NaI (Fm-3m), -1.5% uniaxial strain along [111] / PBE+D3 (remark: without LO-TO splitting) / highest Γ-point phonon frequency 127 1/cm [measured: NaI (Fm-3m): highest zone-centre phonon 115 cm⁻¹ (film, far-infrared transmission)]
monoclinic In4N2PAs (Pm, #6) / PET-OMat-S (machine-learned potential) / formation enthalpy 0.1 eV atom⁻¹
rhombohedral CeZr (R-3m, #166), +1% biaxial strain parallel to (0001) / GGA-PBE / DOS within ~0.2 eV of E_F 2.586 states/eV per atom / average Fermi velocity 2.424 10⁵ m/s / energy relative to the unstrained structure 1.394 meV atom⁻¹ / ⟨σ_∥⟩ (tension positive) 1.121 GPa
trigonal GaAl3N4 (P3m1, #156), +1.5% biaxial strain parallel to (0001) / GGA-PBEsol / lowest zone-centre optic mode frequency (negative when imaginary) 134.1 1/cm / one-third of the trace of the high-frequency dielectric tensor 4.893
monoclinic HfZrS4 (P2/m, #10), under biaxial strain of +2% in the (100) plane, other dimensions fixed / PBE+D3(BJ) (remark: doubtful) / static dielectric constant 35
trigonal TiSn2S2Se4 (P3m1, #156), [11-20] axis strained uniaxially by +2% / HSEsol (remark: doubtful: the step to a band edge, which was taken from another method's bands, may not hold here) / theoretical band gap 0.5 eV
AlN, sheet, in-plane ε_xx = ε_yy = -1.6% / HSE / ionization potential (IP) 6.2 eV
orthorhombic Ti2TaRu3 (Cmmm, #65), shear strain of +2.25% between the [001] and [100] directions / optB88-vdW (remark: doubtful) / DOS within ~0.4 eV of E_F 0.598 states/eV per atom